[PBEsol+SOC] Cs2MoOBr5 (I4mm), +1.5% biaxial strain in the (001) plane: net magnetization = 0.11 μ_B/atom
[r2SCAN+rVV10] tetragonal Fe2B (I4/mcm, #140), at 16 GPa: net magnetization = 1.48 μ_B/atom [experimental value: Fe2B (I4/mcm) at ambient pressure: saturation moment per atom = 1.27 μB (0 K, absolute saturation)]
[r²SCAN] MnCd3O4 (Pmmm) (remark: not the ground state): net magnetization = 0.62 μ_B/atom
[MGGAC] Er2BiS2 (I4/mmm, #139): net magnetization = 1.38 μ_B/atom
[optB88-vdW] NbReSeTe3 (P3m1, #156) (remark: doubtful: a missing or small moment may come from starting with too little spin, or none): net magnetization = 0.02 μ_B/atom
[GGA-PBEsol] Fe2CoGe (F-43m): net magnetization = 1.25 μ_B/atom [experimental value: saturation moment per atom = 1.35 μB (polycrystal, 5 K, SQUID magnetometry at 5 T)]
[WC] ordered V3Al0.5Ga0.5 (Pm-3, #200), on the lattice of V6AlSn: net magnetization = 0.34 μ_B/atom
[HSE06] MnSiO3 (R-3, #148), +0.8% biaxial strain in the (0001) plane: net magnetization = 0.00 μ_B/atom
[OFR2] Fe2GaB2 (P2/m, #10): net magnetization = 0.56 μ_B/atom
[r²SCAN] BaVNiP2 (I-4m2): net magnetization = 0.21 μ_B/atom
[GGA-PBEsol] Mn2InSbO6 (R3, #146), on the lattice of Mg2InSbO6: net magnetization = 0.99 μ_B/atom
[GGA-PBEsol] BaCuCrAs2 (I-4m2): net magnetization = 0.59 μ_B/atom
[GGA-PBEsol] Mn3HgS2Se2 (R3m, #160) (remark: not the ground state): net magnetization = 1.85 μ_B/atom
[LDA] ordered YMo0.5W0.5O4 (C2, #5): net magnetization = 0.12 μ_B/atom
[HSE12] Mo2Co3Ni (P-6m2, #187): net magnetization = 1.33 μ_B/atom
[LDA] MnFe2Pt (I4/mmm) (remark: not the ground state): net magnetization = 2.01 μ_B/atom